First-principles data

| Compound | Space group | Case | Theory | Calculated band-gap energy [eV] | observed |
|---|---|---|---|---|---|
| tetragonal zircon BiVO4 | I41/amd | at 6 GPa | PBEsol | 2.3 | - |
| Li2Sr6SbAsO12 | R-3 | +0.8% biaxial strain in the (11-20) plane | RPBE+D3 | 3.3 | - |
| Na2BaNBr | P4/mmm | constrained to the Na2BaNI lattice | PW91+SOC | 0.0 | - |
| γ-GaSe | R3m | -3% biaxial strain in the (0001) plane | HSE06@PBE | 1.9 | unstrained GaSe (R3m): band gap = 2.1 eV (Photoluminescence) |
| γ-Si3N4 | - | - | HSE06@PBE | 4.7 | band gap = 4.8 eV (cubic spinel, powder, soft X-ray absorption and emission spectroscopy) |
| cubic perovskite BaMoO3 | - | +2% biaxial strain in (110), no Poisson relaxation | PBEsol | 0.0 | - |
| GaAl2Sb3 | P3m1 | - | GW (G0W0 from PBE) | 1.0 | - |
| MgScAlO4 | R3m | - | LDA (VWN) | 4.1 | - |